DFT results

[PET-MAD-S 1.6+D3(BJ) (machine-learned potential)] InTe (R3m, No. 160), nanosheet, 1 layer: cleavage energy = 0.3 J m⁻²
[MACE-MPA-0+D3(BJ) (machine-learned potential)] PbCdI4 (P2/m): softest optical mode frequency at q = 0 (negative if unstable) = 32.92 1/cm
[DFT-PBEsol] ZrTiV2Co4Si4 (Pm) (remark: doubtful: it includes the strain energy of another functional's geometry): enthalpy of formation = -0.8 eV/atom
[DFT-PBEsol] LiNO3 (R-3c): total (electronic + ionic) dielectric constant = 7
[DFT (LDA)] FeCoPdNi (Pmmm), Au substituting for Ni, 25% Au: density of electronic states g(E) within roughly 0.4 eV on either side of the Fermi level = 0.914 states/eV per atom, electron spin polarization in an energy window around E_F = -53.83 %, net spin magnetic moment per cell = 21.27 μ_B, maximum local spin moment = 2.807 μ_B
[DFT (LDA)] WMoS3Se (Cm, No. 8), nanosheet, 2 layers (remark: doubtful): VBM depth below vacuum = 5.0 eV
[MACE-MPA-0 (machine-learned potential)] α-quartz SiO2 (P3221): V/N = 13 Å^3/atom; vs observed: volume = 12.56 Å³/atom (diffraction)
[DFT-r2SCAN] Sr3AsBr3 (Pm-3m), neutral Br-on-As antisite, 28-atom cell: average displacement of first-nearest-neighbor atoms away from the defect site = 0.159 Å, displacement d_max of the most displaced host atom = 0.159 Å
[DFT-r2SCAN] monoclinic CoGe, (100) face, 16.9 Å film: work function φ = 4.5 eV
[revPBE] TiNbSi4 (Amm2, No. 38), Ge_Si center (site 4 of 4), 25% Ge: density of electronic states g(E) within roughly 0.4 eV on either side of the Fermi level = 0.421 states/eV per atom
[PBEsol0] HfZrSi2O8 (I-4m2) (remark: doubtful: it includes the strain energy of another functional's geometry): excess enthalpy over a mechanical mixture of I41/amd HfSiO4 and I41/amd ZrSiO4 = 0.503 meV atom⁻¹
[RPBE] Li4Cl3Br (Cmmm, No. 65), Se_Br center, 1 in 4 (remark: doubtful: it includes the strain energy of another functional's geometry): substitution energy = 2.6 eV
[DFT-PBEsol] ZnInAl3 (P-1, No. 2) (remark: doubtful: the cell and its end members may not have kept one structure): excess enthalpy over a mechanical mixture of C2/m Zn2Al3 and C2/m In2Al3 = 40.43 meV atom⁻¹
[DFT-PBE] Nb2C (P-3m1, No. 164), (11-20) face, 6.3 Å film: work function φ = 3.4 eV
[SevenNet-0 (machine-learned potential)] LaAuAl3 (I4mm), Si substituting for Al (4-fold site), 1 in 15: substitution energy = 0.1 eV
[rVV10] W2S3Se (P2/m, No. 10), nanosheet, 4 layers: electron affinity (EA) = 3.9 eV
[DFT (LDA)] GaScAl2O6 (R3, No. 146): hole effective mass m_h* harmonically averaged over directions = 1.652 m_0
[DFT-PBE] WMoO6 (P4cc, No. 103), Ta_W center, 1 in 4: lattice constant a = 5.356 Å, unit cell dimension c = 8.130 Å, average of the 5 shortest interatomic distances from the doping site = 1.945 Å, volume change per atom = 2.765 %
[MS2] WTa (Ama2) (remark: doubtful: it includes the strain energy of another functional's geometry): enthalpy of formation = 0.1 eV/atom
[DFT (LDA)] Mg2CdZn2O5 (R3m, No. 160), Cd_Zn⁰ center (site 1 of 2), 30-atom cell, from the pure elements (remark: doubtful: it includes the strain energy of another functional's geometry): E_f = 0.7 eV
[DFT-PBEsol] LiCaHSiO4 (P21, No. 4): ρ_calc = 2.725 g/cm3, mean nearest-neighbor separation = 1.584 Å, lattice constant a = 5.304 Å, lattice parameter b = 6.597 Å, unit cell dimension c = 5.335 Å, conventional unit cell angle β = 113.8 degrees
[DFT (LDA)] LiAlPI (R3m), (11-20) surface, 4.2 Å film (remark: doubtful: the cells may differ in a second way, such as a distortion that only some of them made, so their differences needn't come from the stated change): γ_surf = -0.3 J m⁻²
[HSEsol] Sn3GeSe8 (P-3m1, No. 164), nanosheet, 2 layers: VBM depth below vacuum = 6.4 eV
[DFT-r2SCAN] LuNaSSe (I41md, No. 109), V_S⁰ center, 32-atom cell, from the pure elements: E_f = 5.1 eV
[HSE06@PBE] ZrMoTeO8 (P3m1), sheet, 2 layers: calculated lowest direct band-gap energy E_dir = 5.154 eV
[r2SCAN+D3(BJ)] Zn2PBr (P3m1, No. 156), nanosheet, 1 layer: cleavage energy = 0.3 J m⁻²
[PBE+D3(BJ)] Bi2Te2Se (R3m, No. 160): V/N = 32 Å^3/atom
[DFT-PBEsol] Lu3GaO6 (R-3, No. 148): ρ_calc = 9.050 g/cm3, mean nearest-neighbor separation = 2.057 Å, lattice constant a = 9.133 Å, unit cell dimension c = 10.52 Å, Ga–neighbour distance averaged over the 6 closest atoms = 2.015 Å
[DFT (LDA)] Ga5AlP5As (Pm): enthalpy of formation = -0.4 eV/atom
[PET-MAD-S 1.6 (machine-learned potential)] Al7InGa2As4Sb6 (Pm): isotropic aggregate V_P = 4.643 km s⁻¹, transverse wave speed c_T in a polycrystalline solid = 2.618 km s⁻¹, Debye temperature from elastic constants = 288.2 K
[DFT-PBE] LaRuSi (P4/nmm), As substituting for Si, 1 in 8: density of electronic states g(E) within roughly 0.4 eV on either side of the Fermi level = 0.679 states/eV per atom
[PBE0@PBE] wurtzite ZnS, (10-10) face, 9.8 Å film: calculated energy gap = 4.3 eV; vs observed: bulk ZnS (P63mc): band gap = 3.87 eV